| Crystal | Space group | System | Method | Remark | Result | experiment |
|---|---|---|---|---|---|---|
| orthorhombic ordered Ta0.5Nb0.5O2 | Cmmm, orthorhombic | 5 GPa | DFT-PBEsol | - | mean atomic volume 11.5 Å3/atom | - |
| monoclinic InAl2GaPAs3 | Pm, monoclinic | (001) plane strained biaxially by +1.5%, remaining dimensions unchanged | DFT-PBE | - | me* 0.06 mₑ | - |
| cubic Li2AgBi | F-43m, cubic | +1.5% uniaxial strain parallel to [001] | DFT-r2SCAN | - | mean atomic volume 19.5 Å3/atom | unstrained Li2AgBi (F-43m): volume 19.10 Å³/atom (diffraction) |
| trigonal TiCrAlC | P-3m1, trigonal | - | DFT-r2SCAN | - | DOS within ~0.2 eV of EF 0.426 states/eV per atom | - |
| monoclinic Ba2LaNbO6 | C2/m, monoclinic | (001) plane strained biaxially by -3.6%, remaining dimensions unchanged | PET-OMAD-S (machine-learned potential) | without LO-TO splitting | highest phonon wavenumber at q = 0 (without LO–TO splitting) 779 cm^-1 | - |
| trigonal In3GaTe2Se2 | P3m1, trigonal | +0.8% (0001) biaxial strain | PET-OMAD-S+D3(BJ) (machine-learned potential) | - | strain energy 0.911 meV/atom; mean in-plane stress (negative in compression) 0.586 GPa | - |
| stishovite (SiO2) | P42/mnm | - | DFT-r2SCAN | - | computed energy band gap 6.48 eV | optical gap 8.75 eV (single crystal, 290 K, optical absorption threshold) |
| Zr4SSe7 | C2 | - | DFT-PBE | - | computed energy band gap 1.76 eV | - |
| tetragonal Sr2TiNbO6 | P4/mmm, tetragonal | -0.8% uniaxial strain parallel to [100] | DFT-PBE | - | DOS within ~0.2 eV of EF 0.202 states/eV per atom; strain energy 0.857 meV/atom; tension-positive uniaxial stress -2.434 GPa | - |
| Ru2Ni | P4/nmm | - | DFT-r2SCAN | - | a-axis lattice constant 2.650 Å; unit-cell edge length c 10.79 Å; mass density 11.43 g/cm^3; average nearest-neighbour interatomic distance 2.557 Å; minimum first-shell coordination distance d_min of Ni 2.467 Å; longest Ni–neighbour distance in the first coordination sphere 2.650 Å | - |
| AuPb2Sn2 | Ccc2 | +2% biaxial strain in the (001) plane | DFT-PBEsol | - | mean atomic volume 27.0 Å3/atom | - |
| monoclinic Pt2ZnCoO4 | P2/m, monoclinic | -2% (100) biaxial strain | DFT-PBEsol | - | mean atomic volume 10.4 Å3/atom | - |